Simulation summary

- cuprite (Cu2O): PET-MAD-S 1.6 (machine-learned potential) cell volume per atom 12.7 A^3/atom [observed: volume 12.97 Å³/atom (diffraction)]